According to DFT-PBEsol, Mg2LaTaO6 in No. 12 has a bulk modulus K of 134 GPa.
At the DFT-PBEsol level, MgAl2Se4 in No. 121 shows a bulk modulus K of 39 GPa.
According to DFT-PBEsol, LaZnN in No. 131 has a bulk modulus K of 101 GPa.
According to AFQMC, ZnTe in F-43m (at 4 GPa) has a bulk modulus K of 65 GPa. In experiments on ZnTe (F-43m) at ambient pressure, the bulk modulus is 51 GPa.
At the DFT-PBEsol level, Zn3Ga3Sb2AsS3 in Cm shows a bulk modulus K of 62 GPa.
At the DFT-HSE06 level, Rh3Cd in No. 194 shows a bulk modulus K of 200 GPa.
At the HSE12s level, W3In in No. 223 shows a bulk modulus K of 266 GPa.
According to DFT-PBEsol, Ta2NbSi2 in P4/mbm has a bulk modulus K of 217 GPa.
According to rVV10, Sn3TaSe6Te2 in P2/m has a bulk modulus K of 32 GPa.
At the DFT-PBEsol level, ordered Mg0.25Hg0.75S in No. 121 shows a bulk modulus K of 59 GPa.
At the MACE-MPA-0 (machine-learned potential) level, MgP2 in No. 33 shows a bulk modulus K of 56 GPa.
At the DFT-HSE06 level, Au4SiP in No. 166 shows a bulk modulus K of 120 GPa.
According to DFT-PBEsol, CdBeSSe in No. 31 has a bulk modulus K of 68 GPa.
According to PET-OMat-S (machine-learned potential), FePt5 in No. 65 has a bulk modulus K of 175 GPa.
According to PET-OMat-S (machine-learned potential), Sc2AuAg3 in No. 99 has a bulk modulus K of 93 GPa.
According to PET-OMat-S (machine-learned potential), MgCd2ZnSe4 in No. 111 has a bulk modulus K of 47 GPa.
According to DFT-PBEsol, Ta2Nb2MoP5 in No. 187 has a bulk modulus K of 213 GPa.
At the PET-OMat-S (machine-learned potential) level, MgPd3Cu2 in No. 164 shows a bulk modulus K of 131 GPa.
According to DFT-PBEsol, Pt5RuGe2Si in No. 38 has a bulk modulus K of 215 GPa.
According to DFT-PBEsol, Sc6InAlN8 in No. 160 has a bulk modulus K of 213 GPa.
At the DFT-PBEsol level, MgCd3SeTe3 in Pm shows a bulk modulus K of 42 GPa.
At the PET-MAD-S 1.6 (machine-learned potential) level, Rb2Sc2F4Br3Cl in I4mm shows a bulk modulus K of 41 GPa.
At the rVV10 level, ZrTiS4Br3Cl in P1 shows a bulk modulus K of 25 GPa.
According to vdW-DF2, NaPt2S3 in R-3m has a bulk modulus K of 40 GPa.
At the PET-OMat-S (machine-learned potential) level, Y3S2 in No. 166 shows a bulk modulus K of 70 GPa.
According to DFT-PBEsol, In2Ga3As4P in No. 8 has a bulk modulus K of 65 GPa.
At the SevenNet-l3i5 (machine-learned potential) level, LaGaIn2O6 in No. 148 shows a bulk modulus K of 117 GPa.
At the DFT-PBEsol level, VZn3Ga3 in R-3m shows a bulk modulus K of 106 GPa.
According to HSEsol, FeGaSi in No. 216 has a bulk modulus K of 171 GPa.
According to DFT-HSE06, HfRuCoAl in F-43m has a bulk modulus K of 206 GPa.
According to PET-OMAD-S (machine-learned potential), CsNa2BN2 in No. 139 has a bulk modulus K of 43 GPa.
According to PET-OMAD-S (machine-learned potential), Ga2AlB2N5 in No. 160 has a bulk modulus K of 231 GPa.